Simulation summary

formula; symmetry; case; theory; remark; result; measured
CsKNaYCl6; F-43m; -; DFT-PBEsol; -; ΔEf -2.17 eV per atom; -
orthorhombic antimony tritelluride (Sb₂Te₃); Fdd2; -; PET-OMat-S (machine-learned potential); "doubtful: it relaxed to a cell whose proportions differ from the given one's by over 8%; without LO-TO splitting"; highest optical phonon frequency at Γ 157 cm-1; Sb2Te3 (rhombohedral, R-3m): highest zone-centre phonon 165 cm⁻¹ (Raman spectroscopy)
tetragonal Fe4 Hf3 V1; P4/mmm; -; MACE-MPA-0 (machine-learned potential); -; ΔEf -0.23 eV per atom; -
MoSeTe; P-3m1; -; r2SCAN+D3(BJ); -; ΔEf -0.50 eV per atom; -
HgPbF6; P-3; -; SevenNet-0 (machine-learned potential); -; ΔEf -1.64 eV per atom; -
orthorhombic Cu3 Sb1 Se4; Pmm2; -; DFT-PBEsol; -; "N(E) within ~0.4 eV of EF 0.516 states/eV per atom; E − E(I-42m ordering) 52.53 meV per atom"; -
monoclinic Br2 H2 Hf2 S1 Te1; Pm; -; r2SCAN+D3(BJ); doubtful; effective mass of electrons 0.68 m_0; -
chalcopyrite silver aluminum diselenide; -; +0.8% uniaxial strain along [110]; DFT-PBEsol; -; "optical absorption threshold at 10 per micron 2.659 eV; reflectance at 589 nm 26.24 %; n at 589 nm 3.083; optical constant k at λ = 589 nm 0.220; n at 193 nm 2.013; optical constant k at λ = 193 nm 2.056"; unstrained AgAlSe2 (chalcopyrite, I-42d): refractive index 2.47
hexagonal C1 In2 N2 O2; P6₃/mmc; -; BLYP; -; effective mass of electrons 0.43 m_0; -
Fe2Co7Pt3; Cm; -; SevenNet-0 (machine-learned potential); -; lowest zone-center optical phonon frequency (negative if imaginary) 55.95 cm-1; -
orthorhombic sodium aurate (NaAuO₂); Cmcm; +1% uniaxial strain along [010]; DFT-PBEsol; doubtful; harmonic average of the effective mass of holes over crystal directions 2.047 m_0; -
monoclinic Na3 Si1 Te3; C2/m; -; DFT-PBEsol; without LO-TO splitting; highest optical phonon frequency at Γ 482 cm-1; -
tetragonal Al1 Cl4 Cs2 F4 Sc1; I4/mmm; -; PET-MAD-S 1.6 (machine-learned potential); -; ΔEf -3.04 eV per atom; -
hexagonal C2 Ga1 O1 Ti4; P-6m2; -; PBEsol+DMFT; -; "long-time d-shell moment in the paramagnet (maximum over sites) 0.085 μB; maximum short-time (τ = 0) d-shell moment 1.556 μB; effective mass enhancement 1.146"; -
La2FeIr4Ga3; P-4m2; -; DFT-PBEsol; not the ground state; magnetic moment 0.33 μB/atom; -
triclinic C1 Ge1 Si6 Sn4; P1; -; PET-MAD-S 1.6 (machine-learned potential); -; atomic volume 22.5 Å^3/atom; -
monoclinic Cl6 In1 Tl1; C2; -3.6% biaxial strain in the (001) plane, other dimensions held; PET-OMat-S+D3(BJ) (machine-learned potential); -; "strain-induced change in total energy 12.31 meV per atom; mean in-plane stress σ∥ (positive = tensile) -2.145 GPa"; -
monoclinic Rh1 Ti1 V1; P2/c; +3% biaxial strain in the (001) plane, other dimensions held; PET-OMAD-S (machine-learned potential); -; "strain-induced change in total energy 29.32 meV per atom; mean in-plane stress σ∥ (positive = tensile) 10.49 GPa"; -
orthorhombic Co6 Ta1 W1; Pmm2; -2% biaxial strain in the (001) plane; DFT-PBEsol; -; magnetic moment 0.27 μB/atom; -
tetragonal GeS2; I-42d; -; SOGGA; -; "shear modulus (VRH average) 14.47 GPa; modulus of elasticity (Hill average) 35.57 GPa; C11 42.91 GPa; C12 -2.14 GPa; C13 23.94 GPa"; GeS2 (amorphous): shear modulus 6.06 GPa (glass, listed for glass transition range), Young's modulus 20 GPa
hexagonal vanadium(IV) selenide (VSe₂); P6₃mc; on the lattice of TaSe2; HSE06+D3(BJ); -; magnetic moment 0.35 μB/atom; -
rhombohedral Mg1 S1 Se4 Zn4; R3m; -1.5% biaxial strain in the (10-10) plane; DFT-HSE06; -; theoretical Eg (direct) 2.615 eV; -
InNbO4; P2/c; +2% biaxial strain in the (001) plane, other dimensions held; HSE06+BSE; -; "EB of the lowest-lying direct exciton 0.492 eV; photon energy of the first optically allowed exciton resonance 4.378 eV; BSE refractive index at 589 nm 2.323"; -
C10H10Br4; P21/c; -; r2SCAN+D3(BJ); -; lowest zone-center optical phonon frequency (negative if imaginary) 27.89 cm-1; -
rhombohedral Co1 Cr2 O6 Sn1; R3; on the lattice of MnCr2SnO6; DFT-r2SCAN; -; "average nearest-neighbor distance 2.005 Å; average nearest-neighbor distance at the 6-coordinate Co site 2.131 Å"; -
cubic Nb1 Pt3; Pm-3m; +0.75% uniaxial strain along [001]; DFT (LDA); -; "N(E) within ~0.2 eV of EF 1.372 states/eV per atom; average electron speed at the Fermi level 2.494 10⁵ m/s"; -
orthorhombic Ca1 Rh1 Se3; Cmcm; -; DFT-HSE06; -; N(E) within ~0.2 eV of EF 0.292 states/eV per atom; -
CuGa4AlTe8; P-42m; -3% uniaxial strain along [001]; DFT-r2SCAN; -; "median optical excitation energy 3.846 eV; strain-induced change in total energy 3.615 meV per atom; σ_uniaxial (tensile > 0) -1.190 GPa"; -
monoclinic Ag1 Al2 Cu1 S3 Te1; Cm; -; DFT-HSE06; -; theoretical Eg (direct) 2.017 eV; -
monoclinic As1 Hg3 I3; Pm; -; PET-OMAD-S (machine-learned potential); -; lowest zone-center optical phonon frequency (negative if imaginary) 18.23 cm-1; -
VTiTaC3; Imm2; -; MS2; doubtful: it includes the strain energy of another functional's geometry; ΔEf -0.66 eV per atom; -
Ti2IrPtCu2Al2; P-4m2; -; M06-SX; -; N(E) within ~0.2 eV of EF 0.383 states/eV per atom; -